## AlNbO4 (P2/c)
HSE06 results
formation energy: -2.9 eV/atom

## ordered Hg0.4Cd0.4Zn0.2Te (C2)
r2SCAN+rVV10 results
formation energy: -0.4 eV/atom

## I2SeY2 (R-3m)
rev-vdW-DF2 results
formation energy: -1.6 eV/atom

## CuZn2AlSe4 (I-42m)
HSE06 results
formation energy: -0.8 eV/atom

## Sc5NbRu6 (P-3m1)
r2SCAN results
formation energy: -0.6 eV/atom

## holmium orthoferrite (FeHoO3)
r2SCAN results
formation energy: -2.8 eV/atom
experiment: formation enthalpy -1364 kJ/mol, or -2.828 eV/atom (298.15 K, solid-state electrochemical cells and DSC)

## zircon-type O4VY
r2SCAN results
formation energy: -3.3 eV/atom

## Cl4Cs2GeI2 (I4/mmm)
r2SCAN results
formation energy: -1.4 eV/atom